DFT results

β-tritin tetranitride (space group P6$_{3}$/m, #176), -0.75% axial strain in the [0001] direction
functional: PBE
volume: 17.1 Å³/atom

SrAl2HfO6 (space group R32), at 12 GPa
functional: CHGNet 0.3.0 (machine-learned potential)
volume: 9.8 Å³/atom

Li$_{2}$Zn$_{2}$GaSb (space group R3m, #160)
functional: LDA
volume: 17.5 Å³/atom

Hf$_{4}$Zr$_{3}$Sn (space group Pmm2, #25), -0.5% axial strain in the [010] direction
functional: MACE-MPA-0 (machine-learned potential)
volume: 22.6 Å³/atom

Sr$_{2}$ScBiO$_{6}$ (space group P4/mmm, #123)
functional: PBEsol
volume: 14.0 Å³/atom

InBAs$_{2}$ (space group R3m, #160)
functional: PET-OMAD-S (machine-learned potential)
volume: 20.3 Å³/atom

cubic perovskite GeTiO$_{3}$
functional: vdW-DF-cx
volume: 11.4 Å³/atom

CdS (space group P63mc), at 12 GPa
functional: Stillinger-Weber (force field)
volume: 21.1 Å³/atom
experiment: CdS (F-43m) at ambient pressure: volume 24.81 Å³/atom (diffraction)

nickelous oxide (space group R$\bar{3}$m, #166), +2% axial strain in the [11$\bar{2}$0] direction
functional: rigid-ion Morse (force field)
volume: 9.3 Å³/atom
experiment: unstrained NiO (Fm-3m): volume 9.12 Å³/atom (diffraction)

bcc elemental iron, -2.4% axial strain in the [001] direction
functional: PBEsol
volume: 10.7 Å³/atom
experiment: unstrained Fe (Im-3m): volume 11.73 Å³/atom (diffraction)

HgZnSeTe (space group P3m1, #156)
functional: SevenNet-l3i5 (machine-learned potential)
volume: 30.2 Å³/atom

antiperovskite Co$_{3}$ZnC
functional: PBEsol
volume: 10.1 Å³/atom

Pt$_{3}$Zn$_{3}$Sb$_{2}$ (space group Pmm2, #25), at p = 8 GPa
functional: optB88-vdW
volume: 17.2 Å³/atom

Sn$_{2}$HfZrO$_{6}$ (space group Fm$\bar{3}$m, #225)
functional: MACE-MPA-0 (machine-learned potential)
volume: 14.4 Å³/atom

WMoS$_{3}$Se (space group P3m1, #156)
functional: LDA
volume: 17.6 Å³/atom

Ge$_{2}$Si (space group I4/mmm, #139)
functional: PBEsol
volume: 17.4 Å³/atom